First-principles data

## FeTiO3 in Cc, No. 9
r2SCAN+U+rVV10 results
volume: 10.4 Å³ per atom
experimental value: FeTiO3 (R-3): volume = 10.53 Å³/atom (diffraction)

## CdFeF4 in C2/c, start: HSE06
G0W0@HSE06 results
bandgap from single-shot GW on top of HSE06: 3.82 eV
spin-conserving Eg^dir (G0W0/HSE06): 4.13 eV
CBM exchange splitting (G0W0, HSE06 starting point): 0.21 eV
VBM exchange splitting ΔEex (G₀W₀/HSE06): 2.26 eV